Computed values

* tetragonal STl (I4/mcm): rVV10 atomic volume 27.1 A^3/atom [lab value: volume 25.76 Å³/atom (diffraction)]
* NiO (Fm-3m): BEEF-vdW local spin moment on Ni 1.42 Bohr magnetons [lab value: ordered moment 1.9 μB (for Ni)]